DFT results

RuCu (space group I41/amd) by HSE06 => calculated VBM–CBM gap 0.00 eV
CaO2 (space group Immm) by HSE06 => calculated VBM–CBM gap 4.25 eV
Ba2BiNbO6 (space group C2/m), under uniaxial strain of +0.8% in the [001] direction by HSE06 => calculated VBM–CBM gap 3.06 eV; vs experimental value: Ba2BiNbO6 (double perovskite, R-3): band gap = 2.8 eV (film, 300 K, UV-vis-NIR absorption)
Ni4Zn3Al (space group I4/mmm), 2.5 GPa by HSE03 => calculated VBM–CBM gap 0.00 eV
Cd3ZnS4 (space group P-43m), 3 GPa by HSE06 => calculated VBM–CBM gap 2.29 eV
Li2GeMoN4 (space group I-4), (001) plane strained biaxially by +2%, remaining dimensions unchanged by DD-RSH-CAM => calculated VBM–CBM gap 3.37 eV
CaInAlCl4F2 (space group C2) by HSE06 => calculated VBM–CBM gap 5.38 eV
IrPt3 (space group Pm-3m) by HSE06 => calculated VBM–CBM gap 0.00 eV